[hybrid DFT (HSE06)] triclinic Br5IIn2K2 (space group P1): compression modulus = 13 GPa
[vdW-DF-C09] Rh3ReAs4 (space group Pm), -2% biaxial strain in the (001) plane: N(E) within ~0.2 eV of E_F = 0.488 states/eV per atom
[DFT (r2SCAN)] cubic Br3Cd3Sb (space group Pm-3m): mean atomic volume = 28.5 Å3/atom
[rMS-RPBEl] Pb2FeTaO6 (space group P4/mmm) (remark: not the ground state): magnetization M = 0.47 μB per atom
[HSE06+D3] C16H24Cl2N2O4 (space group P-1): lattice constant a = 5.205 Å, b lattice parameter = 8.727 Å, D_calc = 1.508 g/cc, nearest-neighbor distance averaged over all atoms = 1.149 Å, shortest bond length from O to its first coordination sphere = 1.240 Å, d_max from O to its first coordination shell = 1.256 Å [experimental value: a = 5.124, b = 8.706, c = 10.451 Å (on the paper's own axes)]
[rVV10] triclinic Cl10H6Pb4Si4 (space group P-1), ε_[100] = -3.6%, uniaxial: mean atomic volume = 24.6 Å3/atom
[r2SCAN+rVV10] rhombohedral Br6Cu2Mo (space group R-3): magnetization M = 0.22 μB per atom
[DFT (r2SCAN)] tetragonal Al2Fe2Y (space group I4/mmm): compression modulus = 89 GPa
[r2SCAN+D3(BJ)] BI3 (space group P63/m), at 8 GPa: directionally averaged hole effective mass (harmonic mean) = 0.537 m₀
[DFT (PBEsol)] trigonal Mn2Rh3Sb (space group P-3m1), (0001) plane strained biaxially by -1.5% (remark: doubtful): strain energy per atom = 7.626 meV/atom
[WC] NbCu3 (space group Fm-3m): N(E) within ~0.2 eV of E_F = 0.385 states/eV per atom, mean carrier speed at the Fermi energy = 3.994 10⁵ m/s
[hybrid DFT (HSE06)] rhombohedral Al6As3GaP4 (space group R3m), (0001) plane strained biaxially by +0.8%: calculated VBM–CBM gap = 1.86 eV